Simulation summary

Hf2NbIr9 [P-3m1, No. 164] | SevenNet-0 (machine-learned potential) | volume per atom 15.4 Å³ per atom
Na3BaSr2AsSb2 [Amm2, No. 38] | r²SCAN | volume per atom 31.6 Å³ per atom
GaSF [Pnnm, No. 58] | PET-OMat-S+D3(BJ) (machine-learned potential) | volume per atom 17.7 Å³ per atom
A15 Mo3Pt | EAM (force field) | volume per atom 16.0 Å³ per atom; vs observed: volume = 15.50 Å³/atom (diffraction)